At the PET-OMat-S (machine-learned potential) level, CaIr₂SiGe (No. 107) (biaxially strained by +2% in the (100) plane) shows a lowest optical phonon frequency at Γ (imaginary shown as negative) of 112.8 1/cm.
According to DFT (PBEsol), Co₃Al₂Ge (No. 65) (in the unit cell of Co₃Ga₂Ge) has a computed band gap E_g of 0.00 eV.
According to DFT (PBEsol), CsRbOsO₂F₄ (No. 8) has a formation energy of -2.07 eV per atom.
According to rev-vdW-DF2, 2H-WSe₂ (+3% strain applied along the [112̄0] axis) has a lowest optical phonon frequency at Γ (imaginary shown as negative) of 21.17 1/cm, a direction-averaged lattice contribution to the thermal conductivity at 300 K of 32.31 W/m-K, a phonon thermal conductivity κ_ph in the plane normal to c at 300 K of 47.41 W/m-K, a κ_ph ∥ c at 300 K of 2.105 W/m-K and an orientation-averaged phonon thermal conductivity at 300 K for isotopically pure material of 34.47 W/m-K. Measurements on unstrained WSe2 (P63/mmc) find a thermal conductivity of 2.45 W/(m K) (along c, 295 K, time-domain thermoreflectance), a thermal conductivity of 40 W/(m K) (in the basal plane, 295 K, time-domain thermoreflectance) and a thermal conductivity of 2.2 W/(m K) (along c, 295 K, time-domain thermoreflectance).